r2SCAN gives Li$_2$NbF$_6$ [P-31m, no. 162] a shear modulus of 31.7 GPa, a Young's modulus of 81.6 GPa, a Poisson ratio of 0.29, a density of 3.79 g/cm³, a hydrostatic bulk modulus of 63.7 GPa and a universal anisotropy index of 1.4.

r2SCAN predicts that monoclinic AlNbO4 [C2/m] has a shear modulus of 82.4 GPa, a Young's modulus of 216 GPa, a Poisson ratio of 0.31, a density of 4.33 g/cm³, a hydrostatic bulk modulus of 192 GPa and a universal anisotropy index of 0.44.

r2SCAN gives Ba$_4$InTaO$_8$ [Cmmm, no. 65] a shear modulus of 53.1 GPa, a Young's modulus of 137 GPa, a Poisson ratio of 0.29, a density of 6.97 g/cm³, a hydrostatic bulk modulus of 111 GPa and a universal anisotropy index of 0.13.

r2SCAN gives Pt$_2$CuGe [Cmcm, no. 63] a shear modulus of 53.6 GPa, a Young's modulus of 147 GPa, a Poisson ratio of 0.37, a density of 14.4 g/cm³, a hydrostatic bulk modulus of 183 GPa and a universal anisotropy index of 1.4.

r2SCAN+U gives alpha-FeO(OH) a shear modulus of 70.8 GPa, a Young's modulus of 178 GPa, a Poisson ratio of 0.26, a density of 4.23 g/cm³, a hydrostatic bulk modulus of 119 GPa and a universal anisotropy index of 0.23. Experiment gives FeO(OH) (Pnma) a density of 4.28 g/cm³ (goethite, specific gravity) and a bulk modulus of 140.3 GPa (goethite, 298 K, fitted with K' = 4.6, diamond anvil cell XRD).

r2SCAN gives GaTiV$_3$Se$_8$ [R3m, no. 160] a shear modulus of 37.8 GPa, a Young's modulus of 93.9 GPa, a Poisson ratio of 0.24, a density of 5.38 g/cm³, a hydrostatic bulk modulus of 60.9 GPa and a universal anisotropy index of 0.21.

r2SCAN gives Zr3ZnN [Pm-3m] a shear modulus of 76.1 GPa, a Young's modulus of 195 GPa, a Poisson ratio of 0.28, a density of 6.72 g/cm³, a hydrostatic bulk modulus of 150 GPa and a universal anisotropy index of 0.16.

r2SCAN predicts that ZrFe$_3$B$_2$ [P6/mmm, no. 191] has a shear modulus of 105 GPa, a Young's modulus of 266 GPa, a Poisson ratio of 0.26, a density of 7.22 g/cm³, a hydrostatic bulk modulus of 187 GPa and a universal anisotropy index of 0.35.

r2SCAN+rVV10 gives C$_{14}$H$_9$LaN$_2$O$_{10}$ [P-1, no. 2] a shear modulus of 15.0 GPa, a Young's modulus of 38.9 GPa, a Poisson ratio of 0.29, a density of 2.40 g/cm³, a hydrostatic bulk modulus of 19.4 GPa and a universal anisotropy index of 8.6.

r2SCAN gives NiPt$_5$ [C2/m, no. 12] a shear modulus of 77.4 GPa, a Young's modulus of 210 GPa, a Poisson ratio of 0.36, a density of 19.4 g/cm³, a hydrostatic bulk modulus of 248 GPa and a universal anisotropy index of 0.39.

r2SCAN+U predicts that Ca$_2$FeSbO$_6$ [P2$_1$/m, no. 11] has a shear modulus of 88.2 GPa, a Young's modulus of 225 GPa, a Poisson ratio of 0.27, a density of 5.01 g/cm³, a hydrostatic bulk modulus of 166 GPa and a universal anisotropy index of 0.08.

r2SCAN gives GaF$_3$ [Fd-3m, no. 227] a shear modulus of 45.6 GPa, a Young's modulus of 112 GPa, a Poisson ratio of 0.23, a density of 3.31 g/cm³, a hydrostatic bulk modulus of 70.2 GPa and a universal anisotropy index of 0.15. In the lab, GaF3 (R-3c) shows a bulk modulus of 28 GPa (powder, angle-dispersive X-ray diffraction up to 10 GPa). In the lab, GaF3 (trigonal, R-3c) shows a density of 4.47 g/cm³ (heated in F2 at 630 C).